Computed values

Compound, Space group, System, Functional, Remark, Result, measured
tetragonal FeTe, P4/nmm, "sheet, 2 layers", DFT-LDA, -, electron work function 4.4 eV, "FeTe (P4/nmm): work function = 4.43 eV (film, 10 layers, (001) face, UPS)"
rhombohedral InGaAl₂O₆, R3, -, DFT-LDA, -, volume 9 Å³/atom, -
monoclinic TiGeO₄, P2₁/c, -, TPSS, -, theoretical band-gap energy 1.7 eV, -
tetragonal W₂CrReO₁₂, I4/mmm, -, DFT (PBEsol), doubtful: it includes the strain energy of another functional's geometry, formation energy -1.8 eV atom⁻¹, -
hexagonal BAs, P6₃/mmc, "two-dimensional crystal, 4L", rev-vdW-DF2, -, EA 5.1 eV, -
tetragonal Ba₂FeTaO₆, P4/mmm, -, SevenNet-l3i5 (machine-learned potential), -, elastic constant C44 90.88 GPa; polycrystalline Poisson's ratio ν (Hill average) 0.247, -
Pt, Fm-3m, "(110) surface, 12.5 Å film", DFT (r2SCAN), -, N(E) within ~0.2 eV of E_F 1.700 states/eV per atom, -
SiCO₄, -, "(010)-oriented film, slab thickness of about 8 Å, indexed in the ordered cell, O atoms nearest the surface replaced with Te", rVV10, -, ionization potential (IP) 5.4 eV, -
monoclinic VSn₂S₂Se₄, C2/m, -, PBE+D3(BJ), -, unit-cell parameter a 19.62 angstrom; lattice constant b 3.613 angstrom; cell parameter along the c axis 5.695 angstrom; density 5.499 g/cm³; ⟨d_NN⟩ 2.547 angstrom; β (conventional cell) 90.52 deg, -
trigonal CoNiAsI, P3m1, "two-dimensional crystal, layer count 1", DFT-LDA, doubtful, electron work function 3.7 eV, -
cubic CrAu₃, Pm-3m, -, SevenNet-0 (machine-learned potential), -, formation energy 0.1 eV atom⁻¹, -
β-Si₃N₄, -, -, WC, -, volume 11 Å³/atom, "volume = 10.39 Å³/atom (200 K, diffraction)"
TaB₂, -, "(11-20)-oriented film, thickness ≈ 9 Å, Mn substituted for the outermost Ta", PW91, -, N(E) within ~0.2 eV of E_F 0.278 states/eV per atom; electron spin polarization in an energy window around E_F 1.89 %; maximum local spin moment 2.488 Bohr magnetons, -
orthorhombic CrOCl, Pmmn, "neutral missing oxygen atom, 24-atom host supercell, chemical potentials taken from the elemental phases", rev-vdW-DF2, -, E_form 5.0 eV, -
HfCoNiSi2, I-4m2, "(100) surface, 3.7 Å film", DFT-LDA, -, electron work function 4.4 eV, -
cubic AgY, Pm-3m, -, DFT (PBEsol), -, N(E) within ~0.4 eV of E_F 0.850 states/eV per atom, -
4H-ZnS, P63mc, "Se substituting for S (site 2 of 2), 1 in 16", DFT-LDA, -, substitutional energy 0.6 eV, -
rhombohedral MoS₂, -, -, DFT-LDA, -, electron band mass 0.59 m_e, "MoS2 (P63/mmc): electron mass = 0.85 m_e (approximate, electron-doped surface layer, density of order 1e13 cm-2, ARPES)"
monoclinic CoPd, C2/m, "(100) face, 4.4 Å slab", DFT (PBE), -, electron work function 4.9 eV, -
Na₂SO₄-V, -, "(010) face, 4.9 Å slab", HSE03, -, theoretical band-gap energy 5.8 eV, -
V2Mn, P-3m1, "(0001) surface, 10.4 Å film", DFT (PBE), doubtful, N(E) within ~0.2 eV of E_F 1.034 states/eV per atom, -
PtCoO2, R-3m, "neutral Pt-on-Co antisite, 28-atom cell", DFT (PBEsol), -, average nearest-neighbor outward relaxation at the defect site 0.103 angstrom; displacement d_max of the most displaced host atom 0.104 angstrom, -
cubic VCoSi, F-43m, "(110) face, 7.7 Å slab", DFT (PBEsol), -, electron work function 4.2 eV, -
trigonal In₄Se₃S, P3m1, "neutral missing selenium atom (site 2 of 3), 32-atom host supercell, chemical potentials taken from the elemental phases", vdW-DF-cx, doubtful: it includes the strain energy of another functional's geometry, E_form 2.2 eV, -